DFT results

Compound	Space group	System	Theory	Remark	Result	expt.
InNb<sub>3</sub>	Fm-3m	-	GGA-PBEsol	-	modulus of rigidity (Hill average) 9.60 GPa; Young's modulus (Voigt–Reuss–Hill average) 28.25 GPa; mixing energy relative to Nb and In in the Im-3m structure 90.48 meV atom⁻¹; Poisson's ratio from the Hill-averaged bulk and shear moduli 0.472	-
B<sub>3</sub>N<sub>2</sub>As	I-4m2	+0.8% biaxial strain in the (001) plane	GGA-PBEsol	-	single-crystal elastic constant C33 499.2 GPa; single-crystal elastic constant C44 246.4 GPa; strain energy E<sub>s</sub> 1.764 meV atom⁻¹; average in-plane stress (tensile positive) 4.318 GPa; Poisson's ratio from the Hill-averaged bulk and shear moduli 0.155; longitudinal wave speed c<sub>L</sub> in a polycrystal 10.81 km s⁻¹	-
2H-SnS<sub>2</sub>	-	+1.5% biaxial strain in the (0001) plane	MACE-MPA-0+D3(BJ) (machine-learned potential)	-	mean atomic volume 22.6 Å³ per atom	-
blue gold (In<sub>2</sub>Au)	-	+2% biaxial strain in the (111) plane	GGA-PBEsol	-	lowest optical phonon frequency at Γ (imaginary shown as negative) 109.1 cm⁻¹; phonon resistivity ρ<sub>ph</sub> perpendicular to c at T = 300 K 8.249 μΩ-cm; phonon-limited electrical resistivity ρ<sub>c</sub> at 300 K 8.320 μΩ-cm; dimensionless electron–phonon coupling λ<sub>el</sub>-ph 0.417; mean free path l<sub>e</sub> of conduction electrons at 300 K 14.62 nm	unstrained In2Au (Fm-3m): resistivity = 6.3 μΩ cm (273 K), resistivity = 8 μΩ cm (295 K, quoted from Jan et al.)
Ga3AlN4	I-42m	-	PBEsol+D3(BJ)	-	orientationally averaged effective hole mass (harmonic average) 0.475 m₀	-
CsCl-type AuSc	-	-	AM05	-	calculated bandgap energy 0.00 eV	band gap = 0 eV (CsCl type, a metal, no gap)
rock salt SrSe	Fm-3m	-	GGA-PBE	-	calculated bandgap energy 2.58 eV	band gap = 3.81 eV (NaCl type, single crystal, 2 K, indirect, X conduction band to Gamma valence band)
hexagonal ReB<sub>2</sub>	P6<sub>3</sub>/mmc	+1% uniaxial strain along [0001]	PET-OMAD-S (machine-learned potential)	-	mean atomic volume 9.0 Å³ per atom	unstrained ReB2 (P63/mmc): volume = 9.08 Å³/atom (diffraction)
ordered In<sub>0.25</sub>Ga<sub>0.5</sub>Al<sub>0.25</sub>P	I-42m	-	GGA-PBEsol	-	crystal density 3.929 g cm⁻³; average nearest-neighbor distance ⟨d<sub>NN</sub>⟩ 2.383 angstrom; length of lattice vector a 5.548 angstrom; unit-cell edge length c 11.13 angstrom; mean bond length between the P site and its 4 nearest neighbours 2.406 angstrom	-
rock salt HfC	Fm-3m	+3% shear strain between [001] and [110]	PET-MAD-S 1.6 (machine-learned potential)	-	strain energy E<sub>s</sub> 5.476 meV atom⁻¹; shear component of the stress tensor 4.726 GPa	-
Cd2SSe	P-4m2	-1% uniaxial strain along [001]	GLLB-SC	-	effective mass of electrons 0.13 m₀	-
MgGeN<sub>2</sub>	R-3m	+1.6% uniaxial strain along [0001]	GGA-PBEsol	-	calculated minimum direct band gap 2.730 eV	MgGeN2 (Pna21): band gap = 4.28 eV (film, optical transmittance)
NaIn	Fd-3m	-1.2% biaxial strain in the (001) plane	MACE-MPA-0 (machine-learned potential)	without LO-TO splitting	highest-frequency Γ mode without LO–TO splitting 163 cm⁻¹	-
α-Zr<sub>2</sub>N<sub>2</sub>S	-	-1.5% biaxial strain in the (0001) plane	GGA-PBEsol	-	single-crystal elastic constant C33 273.8 GPa; single-crystal elastic constant C44 102.3 GPa; strain energy E<sub>s</sub> 7.471 meV atom⁻¹; average in-plane stress (tensile positive) -5.691 GPa; Poisson's ratio from the Hill-averaged bulk and shear moduli 0.298; longitudinal wave speed c<sub>L</sub> in a polycrystal 7.230 km s⁻¹	-
alpha-KHF2	I4/mcm	at 8 GPa	GGA-PBEsol	-	volume strain ε<sub>V</sub> -15.89 %	-
γ-AlTi	-	-	GGA-PBEsol	-	length of lattice vector a 2.798 angstrom; unit-cell edge length c 4.031 angstrom; crystal density 3.939 g cm⁻³; average nearest-neighbor distance ⟨d<sub>NN</sub>⟩ 2.798 angstrom; d<sub>min</sub>(Ti–first shell) 2.798 angstrom; longest Ti bond length in the first coordination shell 2.824 angstrom	AlTi (tetragonal P4/mmm): a = 2.831, c = 4.067 Å (phase in multiphase Ta-doped Ti-Al alloy, XRD Rietveld refinement); AlTi (γ, P4/mmm): density = 3.7 g/cm³